Calculated properties

BaZn3Al (No. 107); PET-OMat-S (machine-learned potential); Hill shear modulus 18.69 GPa; isotropic Young's modulus in the Voigt–Reuss–Hill (VRH) scheme 48.74 GPa; elastic constant C11 84.76 GPa; elastic constant C12 10.49 GPa; elastic constant C13 31.71 GPa; elastic constant C33 56.14 GPa
NbMo5Pt2 (No. 115); BEEF-vdW; theoretical E_gap 0.00 eV
Mo4TeSSe6 (No. 8); r2SCAN+D3(BJ); crystallographic density Dx 6.789 g/cm3; mean nearest-neighbour distance 2.509 Å; lattice constant a 26.78 Å; length of lattice vector b 3.312 Å; c-axis lattice parameter 5.728 Å; β angle of the conventional unit cell 101.7 °
Ge4C (C2/m); PET-OMat-S (machine-learned potential); cell volume per atom 18.5 A^3/atom
Cu2ZnSiS3Te (No. 8); PET-OMat-S (machine-learned potential); cell volume per atom 20.3 A^3/atom
YCo2P2 (I4/mmm), -2.4% biaxial strain in the (100) plane, other dimensions held; SevenNet-l3i5 (machine-learned potential) (remark: without LO-TO splitting); highest-frequency Γ mode without LO–TO splitting 409 1/cm
ZrAgGa2 (No. 123); r2SCAN+SOC; N(E) within ~0.2 eV of EF 0.330 states/eV per atom
Pd2Au2Sn (No. 139), using the Pd2Au2Al cell parameters; PBEsol; N(E) within ~0.2 eV of EF 0.358 states/eV per atom; direction-averaged Drude plasma frequency 6.746 eV; ab-plane unscreened plasma frequency 6.762 eV; ωp ∥ c 6.714 eV; product of resistivity and electron mean free path, averaged over directions 9.789 10⁻¹⁶ Ω m²; basal-plane ρλ 9.066 10⁻¹⁶ Ω m²
CuRhF4 (No. 65); HSE06+D3(BJ) (remark: doubtful); total magnetic moment per atom 0.00 μ_B/atom
Ga4AlN5 (No. 119), pressurized to 8 GPa; r2SCAN; relative volume change -3.648 %
Nb4AsP3 (No. 25); r2SCAN; wavenumber of the lowest-lying optical phonon at the Brillouin zone centre (negative if imaginary) 88.53 1/cm
Ti4CN2 (I-4m2); PET-MAD-S 1.6 (machine-learned potential); bulk modulus B0 204 GPa
Zn2NiCu (No. 123); PBEsol; basal-plane ρλ 9.062 10⁻¹⁶ Ω m²; ρ0 × λ (∥ c) 6.523 10⁻¹⁶ Ω m²
Ba3As2P (No. 189); vdW-DF3-opt1; harmonic mean of the directional hole effective masses 0.678 m0
Sr3W2O9 (R-3m); SOGGA; cell volume per atom 12.6 A^3/atom
MgZn3Si2O8 (No. 8); HSE06; cell volume per atom 8.9 A^3/atom
Ta2W2Co (I4/mmm); r2SCAN+rVV10 (remark: not the ground state); total magnetic moment per atom 0.35 μ_B/atom
HfW4Se10 (No. 164); rVV10; theoretical E_gap 0.00 eV
LaTlSSe (No. 187); r2SCAN; harmonic mean of the directional hole effective masses 0.428 m0
Li3NbS3Te (R3m); TM (remark: doubtful: the cell isn't fully relaxed); cell volume per atom 27.6 A^3/atom
HfTiSi2O8 (C222), -1.5% uniaxial strain along [010]; r2SCAN+D3(BJ)-ATM; cell volume per atom 10.5 A^3/atom
CuGaSeS (No. 9); r2SCAN; cell volume per atom 20.1 A^3/atom
Sc2HfPd (No. 123); PBEsol; wavenumber of the lowest-lying optical phonon at the Brillouin zone centre (negative if imaginary) 102.3 1/cm; phonon resistivity ρph perpendicular to c at T = 300 K 35.20 micro-ohm cm; phonon-limited electrical resistivity ρc at 300 K 73.90 micro-ohm cm; λep 0.832; mean free path of electrons at 300 K 2.846 nm
Ru2RhAl3 (No. 65); HSE06; enthalpy of formation -1.05 eV/atom
InGa4P3As2 (No. 119); HSE06; theoretical minimum vertical band gap 1.639 eV; harmonic mean of the directional hole effective masses 0.199 m0; Hill shear modulus 47.11 GPa; isotropic Young's modulus in the Voigt–Reuss–Hill (VRH) scheme 117.5 GPa; elastic constant C11 148.8 GPa; elastic constant C12 27.37 GPa
copper zinc tin sulfide (No. 111); r2SCAN; crystallographic density Dx 4.605 g/cm3; mean nearest-neighbour distance 2.320 Å; lattice constant a 5.405 Å; c-axis lattice parameter 5.424 Å; minimum nearest-neighbour distance for Sn 2.441 Å [expt.: Cu2ZnSnS4 (tetragonal): density = 4.55 g/cm³ (calculated from X-ray cell)]
CuNiH3 (No. 221); LDA; N(E) within ~0.2 eV of EF 0.142 states/eV per atom
RhPt5 (Cmmm), +1.5% biaxial strain in the (010) plane; TPSS; N(E) within ~0.2 eV of EF 1.879 states/eV per atom
zirconium(IV) sulfide (No. 166); r2SCAN+D3(BJ) (remark: without LO-TO splitting); highest-frequency Γ mode without LO–TO splitting 353 1/cm [expt.: ZrS2 (P-3m1): highest zone-centre phonon = 335 cm⁻¹ (Raman at room temperature)]
L12 FePd3 (Pm-3m), +4.5% biaxial strain in the (110) plane, other dimensions held; PBEsol (remark: without LO-TO splitting); highest-frequency Γ mode without LO–TO splitting 204 1/cm
Ba2AuAs (No. 166); r2SCAN; enthalpy of formation -1.11 eV/atom
PbGe3 (No. 166); r2SCAN; crystallographic density Dx 6.478 g/cm3; mean nearest-neighbour distance 2.513 Å; lattice constant a 4.239 Å; c-axis lattice parameter 42.01 Å; avg. NN distance at the Pb site (4 neighbors) 2.745 Å